## hafnium zirconium nitride (Hf₃ZrN) in Pm3̄m, No. 221, P-for-N substitution, 1 out of 8
r²SCAN results
lattice constant a: 4.556 Å
mean distance from the doped site to its 6 nearest neighbours: 2.463 Å
change in volume per atom: 3.145 %

## FePd₇ intermetallic in Fm3̄m, No. 225
r²SCAN results
lattice constant a: 7.775 Å

## Ba₄Cl₄Si in C2/m, No. 12, K-for-Ba substitution (next to 4 Cl and 2 Si), 1 out of 12
r²SCAN results
lattice constant a: 15.90 Å
lattice constant b: 4.601 Å
lattice constant c: 11.61 Å
mean distance from the doped site to its 6 nearest neighbours: 3.402 Å
change in volume per atom: -0.872 %

## FrLiPo in P4/nmm, No. 129
HSE06 results
lattice constant a: 5.214 Å
lattice constant c: 8.623 Å

## tantalum cobalt sulfide (Ta₉Co₂S₆) in P6̄2m, No. 189, Ni-for-Co substitution, 1 out of 4
r²SCAN results
lattice constant a: 10.20 Å
lattice constant c: 3.351 Å
mean distance from the doped site to its 6 nearest neighbours: 2.499 Å
change in volume per atom: -0.082 %

## HfZr6In in P-6m2, Ta substituting for Zr (site 1 of 2), 16.7% Ta
r²SCAN results
lattice constant a: 6.305 Å
lattice constant c: 5.107 Å
mean distance from the doped site to its 12 nearest neighbours: 3.144 Å
change in volume per atom: -3.402 %

## FeCoNi₄ intermetallic in Pmm2, No. 25
r²SCAN results
lattice constant a: 2.468 Å
lattice constant b: 3.535 Å
lattice constant c: 7.406 Å
density: 8.982 g/cm³
mean distance to the nearest neighbour: 2.451 Å
shortest distance between two atoms: 2.440 Å

## Ga7PAs2Sb4 in Imm2, S substituting for As (site 2 of 2), 1 in 4
r²SCAN results
lattice constant a: 4.231 Å
lattice constant b: 4.199 Å
lattice constant c: 40.52 Å
mean distance from the doped site to its 4 nearest neighbours: 2.496 Å
change in volume per atom: -0.028 %

## gadolinium oxide (GdO₂) in C2/m, No. 12, N-for-O substitution (4-fold site), 1 out of 16
PBEsol results
lattice constant a: 6.583 Å
lattice constant b: 3.864 Å
lattice constant c: 6.280 Å
mean distance from the doped site to its 4 nearest neighbours: 2.281 Å
change in volume per atom: 0.309 %

## CIn₁₀N₁₁Sc₂ in P1, No. 1
r²SCAN results
lattice constant a: 6.713 Å
lattice constant b: 6.714 Å
lattice constant c: 9.415 Å

## TiFe₂Ir intermetallic in F4̄3m, No. 216, Ru-for-Ir substitution, 1 out of 8
r²SCAN results
remark: doubtful
lattice constant a: 5.980 Å
mean distance from the doped site to its 8 nearest neighbours: 2.575 Å
change in volume per atom: -0.248 %

## scandium bismuth arsenide (Sc₄BiAs₂) in P2₁/m, No. 11
r²SCAN results
lattice constant a: 3.961 Å
lattice constant b: 12.90 Å
lattice constant c: 6.635 Å

## chromium aluminum boride (Cr₄AlB₆) in Cmmm, No. 65, In-for-Al substitution, 1 out of 4
r²SCAN results
lattice constant a: 2.939 Å
lattice constant b: 21.51 Å
lattice constant c: 2.927 Å
mean distance from the doped site to its 2 nearest neighbours: 2.350 Å
change in volume per atom: 1.890 %

## delafossite CuO₂Sc in R3̄m, No. 166, In-for-Sc substitution, 14.3% In-doped
HSE06 results
lattice constant a: 3.236 Å
lattice constant c: 17.11 Å
mean distance from the doped site to its 6 nearest neighbours: 2.175 Å
change in volume per atom: 1.132 %

## GaB3N3P in P3m1, S substituting for N (next to 1 B), 8.33% S
r²SCAN results
lattice constant a: 2.923 Å
lattice constant c: 9.853 Å
mean distance from the doped site to its nearest neighbour: 1.873 Å
change in volume per atom: 4.488 %

## Cu2GeS3 in Imm2, Si substituting for Cu, 25% Si
r²SCAN results
lattice constant a: 3.659 Å
lattice constant b: 11.62 Å
lattice constant c: 5.628 Å
mean distance from the doped site to its 4 nearest neighbours: 2.151 Å
change in volume per atom: 7.324 %

## Y₄PdNi intermetallic in C2/c, No. 15
r²SCAN results
lattice constant a: 8.894 Å
lattice constant b: 13.35 Å
lattice constant c: 6.310 Å
density: 5.638 g/cm³
mean distance to the nearest neighbour: 2.823 Å
β of the conventional cell: 125.0 °

## zirconium zinc nitride (Zr₂ZnN) in R3̄m, No. 166
r²SCAN results
lattice constant a: 3.278 Å
lattice constant c: 20.73 Å
density: 6.762 g/cm³
mean distance to the nearest neighbour: 2.428 Å
shortest distance between two atoms: 2.270 Å

## Zr3TaSe7Te in Cm
r2SCAN+D3(BJ) results
lattice constant a: 14.23 Å
lattice constant b: 3.719 Å
lattice constant c: 12.92 Å
density: 6.200 g/cm³
mean distance to the nearest neighbour: 2.655 Å
β of the conventional cell: 117.3 °

## magnesium mercury zinc telluride (Mg₂HgZnTe₄) in Pm, No. 6, Bi-for-Te substitution (next to 1 Hg, 1 Mg and 2 Zn), 1 out of 16
r²SCAN results
lattice constant a: 7.879 Å
lattice constant b: 4.527 Å
lattice constant c: 7.902 Å
mean distance from the doped site to its 4 nearest neighbours: 2.799 Å
change in volume per atom: 0.330 %

## rutile O₂V, Fe-for-vanadium substitution, 1 out of 8
r²SCAN results
lattice constant a: 4.529 Å
lattice constant c: 2.858 Å
mean distance from the doped site to its 6 nearest neighbours: 1.988 Å
change in volume per atom: 0.517 %

## strontium calcium tin sulfide (Sr₃Ca₃SnS₈) in R3̄m, No. 166
r²SCAN results
lattice constant a: 8.173 Å
lattice constant c: 20.49 Å

## O₄SiSn in Cmmm, No. 65, Ge-for-Sn substitution, 1 out of 4
HSE06 results
lattice constant a: 6.188 Å
lattice constant b: 6.352 Å
lattice constant c: 2.893 Å
mean distance from the doped site to its 6 nearest neighbours: 1.908 Å
change in volume per atom: -3.225 %

## BaCo₂O₈P₂ in P3̄, No. 147
HSE06 results
lattice constant a: 5.344 Å
lattice constant c: 8.119 Å
experiment: a = 5.223, c = 8.261 Å (diffraction)

## calcium platinum bismuth phosphide (CaPt₇Bi₂P₂) in I4/mmm, No. 139
r²SCAN results
lattice constant a: 3.985 Å
lattice constant c: 29.39 Å

## Sc6Au5Ag, (010) film, about 7 Å thick ({110} on the underlying cubic axes)
PBEsol results
lattice constant a: 4.745 Å
lattice constant b: 6.698 Å
mean distance to the nearest neighbour: 2.824 Å
height between the outermost atoms: 4.815 Å

## tantalum titanium carbide (Ta₆TiC₇) in R3̄m, No. 166, N-for-C substitution (site 1 of 4), 3.57% N-doped
r²SCAN results
lattice constant a: 3.144 Å
lattice constant c: 53.80 Å
mean distance from the doped site to its 6 nearest neighbours: 2.273 Å
change in volume per atom: -0.110 %

## LaPd5Ag2 in I4/mmm
r²SCAN results
lattice constant a: 4.217 Å
lattice constant c: 15.58 Å
density: 10.63 g/cm³
mean distance to the nearest neighbour: 2.830 Å
shortest distance between two atoms: 2.795 Å

## LaCo intermetallic in R3̄m, No. 166, Au-for-Co substitution, 1 out of 14
r²SCAN results
lattice constant a: 4.031 Å
lattice constant c: 22.40 Å
mean distance from the doped site to its 3 nearest neighbours: 2.539 Å
change in volume per atom: 2.262 %

## ScInS2 in P63/mmc, Sb substituting for S, 1 in 16
r²SCAN results
remark: doubtful: the cells may differ in a second way, such as a distortion that only some of them made, so their differences needn't come from the stated change
lattice constant a: 3.742 Å
lattice constant c: 15.48 Å
mean distance from the doped site to its 3 nearest neighbours: 3.060 Å
change in volume per atom: 4.139 %

## Pt₅Cu₇ intermetallic in P3m1, No. 156, Ga-for-Pt substitution (site 2 of 5), 6.67% Ga-doped
r²SCAN results
lattice constant a: 2.687 Å
lattice constant c: 25.52 Å
mean distance from the doped site to its 12 nearest neighbours: 2.662 Å
change in volume per atom: -0.226 %

## TaIrCo intermetallic in P6₃/mmc, No. 194, Nb-for-Ta substitution, 8.33% Nb-doped
r²SCAN results
lattice constant a: 4.232 Å
lattice constant c: 5.333 Å
mean distance from the doped site to its 11 nearest neighbours: 2.670 Å
change in volume per atom: 0.029 %